Compound & Symmetry & lab value & Theory & Result \\
\hline
erniggliite (Tl2SnAs2S6) & - & optical gap = 1.68 eV (at an unstated temperature, by diffuse reflectance), band gap = 1.68 eV (powder, diffuse reflectance) & HSE06 & calculated minimum direct band gap 1.80 eV; calculated electronic band gap E_g with SOC included 1.64 eV \\
yttrium scandate (YScO3) & Ibca, No. 73 & - & PBE0, of the electrons alone, at long wavelengths & refractive index anisotropy (Δn) 0.010; refr. index 1.933 \\
Hf2(PO4)2(SeO4) & Pc & - & r²SCAN+rVV10 & shear modulus 38 GPa; Young's modulus E 89 GPa \\
Sr4OF6 & P42/nmc & - & HSE06 & calculated E_gap 5.47 eV \\